Computed values

Ga4TeSe2S [P3m1]; PBE+D3(BJ); unit cell dimension a 3.816 angstrom; c-axis length 15.97 angstrom
NaGe2N3 [Cmc21], Si substituting for N (4-fold site), 1 in 18; PBE; unit cell dimension a 10.19 angstrom; lattice parameter b 5.895 angstrom; c-axis length 5.239 angstrom; avg. dopant–NN distance (2 neighbors) 2.291 angstrom; change in cell volume per atom 4.097 %
Hg5S4Te [I-4m2], As_S (site 2 of 2), As doping level: 12.5%; r²SCAN; unit cell dimension a 4.282 angstrom; c-axis length 30.70 angstrom; avg. dopant–NN distance (4 neighbors) 2.555 angstrom; change in cell volume per atom 0.833 %
Cd4ZnTe5 [Imm2]; PBE; unit cell dimension a 4.611 angstrom; lattice parameter b 23.10 angstrom; c-axis length 6.533 angstrom; density 5.503 g/cm3; ⟨dNN⟩ 2.790 angstrom; shortest nearest-neighbor distance 2.683 angstrom
half-Heusler niobium iron antimonide; r²SCAN; unit cell dimension a 5.923 angstrom; density 8.647 g/cm3; ⟨dNN⟩ 2.565 angstrom; shortest nearest-neighbor distance 2.565 angstrom; vs measured: a = 5.95 Å (half-Heusler, ceramic)
NdMn2Si2 [I4/mmm]; PBEsol; unit cell dimension a 3.873 angstrom; c-axis length 10.45 angstrom; density 6.572 g/cm3; ⟨dNN⟩ 2.481 angstrom; shortest nearest-neighbor distance 2.345 angstrom; vs measured: a = 3.998, c = 10.51 Å (diffraction)
Li2ZrMoO6 [R3], W_Mo, 1 out of 4; PBEsol; unit cell dimension a 5.239 angstrom; c-axis length 14.03 angstrom; avg. dopant–NN distance (6 neighbors) 1.931 angstrom; change in cell volume per atom 0.066 %
KMo2AgC2 [P-6m2]; PBEsol; unit cell dimension a 3.114 angstrom; c-axis length 10.83 angstrom
LaH3O3 [P6_3/m]; LDA; unit cell dimension a 6.380 angstrom; c-axis length 3.747 angstrom; density 4.776 g/cm3; ⟨dNN⟩ 1.197 angstrom; mean La–neighbor distance (9 nearest neighbors) 2.522 angstrom; vs measured: a = 6.52, c = 3.86 Å (hexagonal), density = 4.45 g/cm³ (hexagonal)
TaNb3N4 [P-6m2], F_N (next to 3 Nb and 3 Ta), 1 out of 16; PBEsol; unit cell dimension a 2.964 angstrom; c-axis length 11.12 angstrom; avg. dopant–NN distance (6 neighbors) 2.299 angstrom; change in cell volume per atom 1.403 %
zinc-blende indium nitride, S_N, S doping level: 25%; PBE; unit cell dimension a 5.301 angstrom; avg. dopant–NN distance (4 neighbors) 2.577 angstrom; change in cell volume per atom 15.52 %
V4AlC3 MAX phase; PBE; unit cell dimension a 2.920 angstrom; c-axis length 22.78 angstrom; vs measured: a = 2.93, c = 22.74 Å
MgZnO2 [Pmn2_1], Mn_Zn, 1 out of 8; PBEsol; unit cell dimension a 3.273 angstrom; lattice parameter b 5.621 angstrom; c-axis length 5.184 angstrom; avg. dopant–NN distance (4 neighbors) 2.026 angstrom; change in cell volume per atom 0.568 %
MnPdTe2 [P-3m1]; PBEsol; unit cell dimension a 4.155 angstrom; c-axis length 5.680 angstrom; density 8.146 g/cm3; ⟨dNN⟩ 2.780 angstrom; shortest nearest-neighbor distance 2.771 angstrom
LaBiAl2O6 [R32], Mg_Bi, 1 out of 4; PBEsol; unit cell dimension a 5.328 angstrom; c-axis length 12.99 angstrom; avg. dopant–NN distance (3 neighbors) 2.157 angstrom; change in cell volume per atom -1.104 %
rhombohedral tungsten disulfide, In_W, 1 out of 16; PBE+D3(BJ); unit cell dimension a 3.192 angstrom; c-axis length 18.03 angstrom; avg. dopant–NN distance (6 neighbors) 2.575 angstrom; change in cell volume per atom 1.705 %
cubic strontium titanate, F_O, 1 out of 24; PBEsol; unit cell dimension a 3.898 angstrom; avg. dopant–NN distance (2 neighbors) 2.057 angstrom; change in cell volume per atom 0.529 %
TaVH [Cm], Nb substituting for Ta (3-fold site), 25% Nb; PBEsol; unit cell dimension a 9.127 angstrom; lattice parameter b 6.387 angstrom; c-axis length 6.278 angstrom; avg. dopant–NN distance (3 neighbors) 2.058 angstrom; change in cell volume per atom -0.100 %
rock-salt indium phosphide [Fm-3m], Bi_In, 1 out of 16; r²SCAN; unit cell dimension a 5.515 angstrom; avg. dopant–NN distance (6 neighbors) 2.818 angstrom; change in cell volume per atom 1.125 %
KLiAu2S2 [Amm2]; PBE (remark: doubtful); unit cell dimension a 6.428 angstrom; c-axis length 8.454 angstrom
dinickel silicide (Ni2Si) [Pnma]; PBEsol; unit cell dimension a 4.913 angstrom; lattice parameter b 3.697 angstrom; c-axis length 7.006 angstrom; density 7.591 g/cm3; ⟨dNN⟩ 2.299 angstrom; shortest nearest-neighbor distance 2.291 angstrom; vs measured: a = 5.009 Å (powder, X-ray diffraction, on the paper's own axes), density = 7.4 g/cm³ (300 K)
HfSnS4 [P2/m], under +1.5% of biaxial strain in the (100) plane ({0001} on the underlying hexagonal axes); PBE+D3(BJ); unit cell dimension a 5.723 angstrom; lattice parameter b 3.679 angstrom; c-axis length 6.453 angstrom
Hf3ZrO8 [Amm2], N_O (site 2 of 6), 1 out of 16; PBEsol; unit cell dimension a 3.563 angstrom; lattice parameter b 7.214 angstrom; c-axis length 10.21 angstrom; avg. dopant–NN distance (2 neighbors) 2.076 angstrom; change in cell volume per atom 0.639 %
CoPtAl2 [P4/mmm]; PBEsol; unit cell dimension a 2.966 angstrom; c-axis length 5.837 angstrom
AgCuAl2O4 [P-6m2], N_O (next to 3 Al and 1 Cu), 1 out of 16; PBE; unit cell dimension a 2.909 angstrom; c-axis length 11.85 angstrom; avg. dopant–NN distance (4 neighbors) 1.904 angstrom; change in cell volume per atom 0.409 %
TlAlPAs [Pmm2], Se_P, 1 out of 8; PBE; unit cell dimension a 4.141 angstrom; lattice parameter b 4.213 angstrom; c-axis length 6.016 angstrom; avg. dopant–NN distance (4 neighbors) 2.722 angstrom; change in cell volume per atom 1.824 %
CeNi2Ge2 [I4/mmm], Ga_Ge, Ga doping level: 10%; PBEsol; unit cell dimension a 4.089 angstrom; c-axis length 9.640 angstrom; avg. dopant–NN distance (5 neighbors) 2.406 angstrom; change in cell volume per atom 0.275 %
MgCu2-type ZrZn2; PBEsol; unit cell dimension a 7.286 angstrom; vs measured: a = 7.381 Å (MgCu2 type)
tetragonal lead titanate [P4mm], In_Pb, 1 out of 6; PBEsol; unit cell dimension a 3.832 angstrom; c-axis length 4.372 angstrom; avg. dopant–NN distance (8 neighbors) 2.563 angstrom; change in cell volume per atom 1.066 %
NiSi2 [Fm-3m]; PBE; unit cell dimension a 5.443 angstrom; density 4.731 g/cm3; ⟨dNN⟩ 2.357 angstrom; shortest nearest-neighbor distance 2.357 angstrom; vs measured: a = 5.407 Å (bulk), density = 4.859 g/cm³ (C1, X-ray)
potassium triselenide (K2Se3) [Cmc2_1]; LDA; unit cell dimension a 7.350 angstrom; lattice parameter b 10.15 angstrom; c-axis length 7.242 angstrom; density 3.873 g/cm3; ⟨dNN⟩ 2.733 angstrom; shortest nearest-neighbor distance 2.421 angstrom; vs measured: a = 7.692, b = 10.408, c = 7.717 Å (diffraction, on the paper's own axes), density = 3.31 g/cm³ (directly measured, not X-ray density)
KSn2Cl5 [I4/mcm], In_Sn, In doping level: 12.5%; r²SCAN; unit cell dimension a 8.059 angstrom; c-axis length 14.03 angstrom; avg. dopant–NN distance (2 neighbors) 2.564 angstrom; change in cell volume per atom 0.569 %